DFT results

Within PBE+D3(BJ), Sn₃S₄Se₂ [Cm] (-0.75% biaxial strain in the (001) plane) is found to have a d_max from Se to its first coordination shell of 2.703 Å and a relative change in the (001) interplanar spacing of 0.706 %.

HfTa₃C₄ [Pm3̄m] (at 2.5 GPa) was studied in PET-OMAD-S (machine-learned potential) (remark: without LO-TO splitting), where its highest optical phonon frequency at Γ equals 667 cm-1.

PtCu₅ [Cmmm] (+1% uniaxial strain along [001]) was studied in MEAM (force field), where its total energy per atom referenced to zero strain equals 0.275 meV atom⁻¹ and its uniaxial stress σ (positive in tension) equals 0.727 GPa.

Within SevenNet-0 (machine-learned potential), CdHg5S6 [P1] is found to have a G_H of 8.24 GPa, a Young's modulus (Voigt–Reuss–Hill average) of 20.99 GPa, a Poisson's ratio (Voigt–Reuss–Hill average) of 0.274, a polycrystalline longitudinal sound velocity of 1.959 km s⁻¹, an aggregate shear-wave velocity V_S of 1.093 km s⁻¹ and a Debye temperature from elastic constants of 121.9 K.

ZrSi₄GeN₈ [I4̄] (+0.8% biaxial strain in the (001) plane) was studied in PBE, where its cell volume per atom equals 11.0 Å3/atom.

Within PBE+U, Na₂BaFe₄F₁₂ [Cm] is found to have a cell volume per atom of 14.2 Å3/atom.

PtCo₆CuAl₈ [Pmmm] was studied in LDA, where its E_form equals -0.67 eV per atom.

Within r2SCAN, Pd₅IrGeSi₂ [Amm2] (-1.5% biaxial strain in the (010) plane) is found to have a cell volume per atom of 14.5 Å3/atom.

Al₈Se₅S₃ [Cm] was studied in r²SCAN+D3(BJ), where its cell volume per atom equals 23.7 Å3/atom.

Within PBEsol, niobium monohydride (NbH) [I4/mmm] (+1.5% biaxial strain in the (001) plane) (remark: without LO-TO splitting) is found to have a highest optical phonon frequency at Γ of 1800 cm-1.

CoNi₃ [R3̄m] (-1% uniaxial strain along [0001]) was studied in PET-OMat-S (machine-learned potential), where its total energy per atom referenced to zero strain equals 1.135 meV atom⁻¹ and its uniaxial stress σ (positive in tension) equals -3.413 GPa.

Within HSE06@PBE, Cs₂InSbBrCl₅ [I4mm] is found to have a calculated band gap of 1.36 eV.

Within MACE-MPA-0 (machine-learned potential), SnZn₃Zr₄O₁₂ [Im3̄] is found to have an E_form of -2.58 eV per atom.

Within PBE, PdNiGeSi [Pm] is found to have a cell volume per atom of 14.6 Å3/atom.

Within RPBE, rubidium cobalt fluoride (RbCoF₃) [Pm3̄m] is found to have a maximum local spin moment of 2.577 μ_B. Measurements on RbCoF3 (phase not stated) find an ordered moment of 3 μB (for Co, 4.2 K).

Within PBEsol+D3, zinc telluride (ZnTe) is found to have a cell volume per atom of 27.0 Å3/atom. Experiment gives it a volume of 28.22 Å³/atom (diffraction).

TaNbAsP [Imm2] (-3% biaxial strain in the (010) plane) was studied in PET-OMat-S (machine-learned potential), where its total energy per atom referenced to zero strain equals 24.72 meV atom⁻¹ and its mean in-plane normal stress in the tension-positive convention equals -8.082 GPa.

monoclinic hafnium oxide [P2₁/c] was studied in PW91, where its hole effective mass (harmonic mean over directions) equals 2.401 m0.

H₄FePtO₄ [P2/m] (on the lattice of H4FeNiO4) was studied in optB86b-vdW, where its density of states within about 0.2 eV of the Fermi energy equals 0.852 states/eV per atom, its DOS spin polarization near E_F equals -17.00 % and its maximum local spin moment equals 3.649 μ_B.

RhTa3O8 [P2/m] was studied in MACE-MPA-0 (machine-learned potential), where its E_form equals -2.46 eV per atom.

NbMoCSi [R3m] (-2.4% biaxial strain in the (11-20) plane) was studied in LDA, where its calculated band gap equals 0.00 eV.

LaPtInSi2 [Pmm2] (-1% uniaxial strain along [100]) was studied in PET-OMat-S (machine-learned potential), where its cell volume per atom equals 20.5 Å3/atom.

Within rev-vdW-DF2, Lu2AuAlSe5 [P3m1] is found to have a density of states within about 0.2 eV of the Fermi energy of 0.162 states/eV per atom.

Within PBEsol, TiTaGe₂Si₂ [F222] (-2.25% uniaxial strain along [100]) is found to have a density of states within about 0.2 eV of the Fermi energy of 0.276 states/eV per atom, a total energy per atom referenced to zero strain of 8.036 meV atom⁻¹ and a uniaxial stress σ (positive in tension) of -7.607 GPa.